Mo2IrNi (space group Pmm2, no. 25) by PBEsol (remark: without LO-TO splitting) => highest optical phonon frequency at Γ 237 cm-1
Ag3TaS3Te (space group R3m, no. 160) by r2SCAN (remark: without LO-TO splitting) => highest optical phonon frequency at Γ 400 cm-1
silicon-I by Tersoff (force field) (remark: without LO-TO splitting) => highest optical phonon frequency at Γ 536 cm-1; vs observed: highest zone-centre phonon 520 cm⁻¹ (diamond cubic, single crystal, micro-Raman)
MoAg2Cu (space group I4/mmm, no. 139) by PBEsol (remark: without LO-TO splitting) => highest optical phonon frequency at Γ 226 cm-1
Cu2SnSiO6 (space group Pmm2, no. 25), +1.5% shear strain between [100] and [010] by HSE06 (remark: not the ground state; without LO-TO splitting) => highest optical phonon frequency at Γ 1006 cm-1
MgHgSe2 (space group I-42d, no. 122), -2% uniaxial strain along [001] by r2SCAN (remark: without LO-TO splitting) => highest optical phonon frequency at Γ 285 cm-1
Nb2TiSnS8 (space group P-1, no. 2), +1.5% uniaxial strain along [001] by rVV10 (remark: without LO-TO splitting) => highest optical phonon frequency at Γ 322 cm-1
TiW2TaSi4 (space group Pmm2, no. 25) by PET-OMat-S (machine-learned potential) (remark: without LO-TO splitting) => highest optical phonon frequency at Γ 409 cm-1
TaW3 (space group Immm, no. 71), +1% biaxial strain in the (001) plane by HSE06 (remark: without LO-TO splitting) => highest optical phonon frequency at Γ 216 cm-1
Cu2GaScS4 (space group I-42m, no. 121), on the lattice of Cu2GaAlS4 by r2SCAN (remark: without LO-TO splitting) => highest optical phonon frequency at Γ 413 cm-1
Ag2In (space group Cmcm, no. 63), +1.5% biaxial strain in the (001) plane by r2SCAN (remark: doubtful: the k-mesh, or the interpolation on it, may be too coarse; without LO-TO splitting) => highest optical phonon frequency at Γ 159 cm-1
CsRbH4N2 (space group Pm, no. 6), +1.5% biaxial strain in the (001) plane by PBEsol (remark: without LO-TO splitting) => highest optical phonon frequency at Γ 3351 cm-1